Computed values

crystal, symmetry, system, method, remark, result, experiment
orthorhombic Nb2BeB2, Cmcm, -, "r²SCAN, from the optical spectrum", -, plasma energy of the free electrons 3.62 eV, -
cubic Ba2GaTaO6, Fm-3m, -, DD-r²SCANH with spin-orbit coupling, -, calculated band gap 6.28 eV, -
KCu2TaS4, P2, "gap: own, wavelength: 589, thickness: 500", r²SCAN+rVV10 with independent particles and r²SCAN+rVV10's gap, -, electronic permittivity by independent particles 5.65, -
rhombohedral KLaO2, R-3m, -, r2SCAN, -, density 4.69 g/cm³; cohesive energy 5.48 eV/atom, "density 4.68 g/cm³ (α-NaFeO2 type, powder, directly measured, not X-ray density)"
tetragonal ordered K0.5Li1.5Au, P4/nmm, without spin polarization, r2SCAN, -, formation energy -0.35 eV per atom, -
tetragonal ReO2F, P4/mmm, -, r²SCAN+rVV10, -, least plasma energy over polarisations 1.66 eV; share of sunlight that a flat surface absorbs 34 %; plasmonic quality −ε1/ε2 at 633 nm 9.12; reflectance at 633 nm 66 %; transmittance of daylight through a film 10 nm thick 86 %; contrast of the reflectance between polarisations at 633 nm 91 points, -
tetragonal BaPd2P2, P4/mmm, -, PBEsol with the coupling to phonons, -, Sommerfeld coefficient γ 3.71 mJ/(mol K²), -
trigonal Tl2MgCl2, P-3m1, -, r²SCAN+rVV10, -, "spin polarisation of the current, negative for the minority spin 0.0 %; root-mean-square Fermi velocity 8.69 10⁵ m/s; lowest plasma frequency of any direction 0.25 eV; resistivity times mean free path 18.5 10⁻¹⁶ Ω m²; resistivity times mean free path, along the best axis 12.4 10⁻¹⁶ Ω m²; highest plasma frequency of any direction 6.20 eV", -
CaPdHg2In2, Pmma, -, "PBEsol, Reuss's bound at 300 K", -, Reuss bulk modulus at 300 K by PBEsol 55 GPa, -
orthorhombic Ni7Ga5, Immm, -, r2SCAN, the magnetic order is undecided, largest atomic moment 0.10 μB; magnetisation 0.05 T; size of the spin polarisation at Fermi level 1 %; lead of parallel spins over the best other order 1 meV per magnetic atom, -
cubic BaPtP, P2_13, -, r2SCAN, -, phonon-limited resistivity at 300 K 136.1 μΩ cm, -
hexagonal LiIO3, P6_3, -, r2SCAN, -, "electronic permittivity 3.43; lowest optical vibration at Γ 96 cm⁻¹; highest vibration at Γ, with the longitudinal shift 840 cm⁻¹; mean frequency of the polar vibrations 314 cm⁻¹; ions' part of the static permittivity 4.2", "electronic permittivity 3.61 (in the basal plane, measured optical dielectric tensor)"
hydroromarchite (Sn3O2(OH)2), -, -, r²SCAN+rVV10, -, magnetic moment 0.00 μB per atom, -
orthorhombic CsAuO2, Cmcm, -, r²SCAN+rVV10, -, calculated Kane energy of the transition across the least direct gap 0.00 eV; calculated height of the onset of absorption above the band gap 0.96 eV, -
rhombohedral MgSn(BO3)2, R-3, -, r2SCAN, -, "highest zone-centre line's slope with pressure 4.75 cm⁻¹ per GPa; highest zone-centre line's Grüneisen parameter 0.56; slope with pressure of the highest Raman-active line 4.75 cm⁻¹ per GPa; least Grüneisen parameter of a zone-centre line above 50 cm⁻¹ -0.08; bulk modulus under hydrostatic pressure 148 GPa; highest vibration at Γ, without the longitudinal shift 1247 cm⁻¹", -
hexagonal ordered W0.5Mo0.5S2, P-6m2, -, r²SCAN+D4, -, formation energy -0.94 eV per atom, -
tetragonal Zr2SnSb3, P-4m2, -, PBEsol, -, density 7.87 g/cm³; states at Fermi level 0.34 per eV per atom, -
trigonal NaCdSb3O6, P3, -, r2SCAN, -, formation energy -1.27 eV per atom, -
tetragonal Li2HgSiTe4, I-4, wavelength: 10600, "at 10600 nm, r²SCAN carried to HSE06's gap by Miller's rule", -, largest phase-matched effective d at 10600 nm 39.03 pm/V; phase-matched d²/n³ at 10600 nm 99.431 pm²/V²; powder's d at 10600 nm 38.93 pm/V; largest d for like polarisations at 10600 nm 53.19 pm/V, -
CaZn2N2, P-3m1, -, r2SCAN, -, electron effective mass 0.17 electron masses, -
Zr2Ge2SbTe, P4mm, -, "phonons alone in PBEsol, at 300 K", -, mean free path of electrons at 300 K 10.3 nm, -
rhombohedral CsCu2Si, R-3m, -, "phonons alone in PBEsol, at 300 K", -, mean free path of electrons at 300 K 6.3 nm, -
B2 MgAg, Pm-3m, -, r2SCAN, -, magnetic moment 0.00 μB per atom, -
orthorhombic KTiO2F, Cmcm, -, r²SCAN+rVV10, -, magnetic moment 0.00 μB per atom, -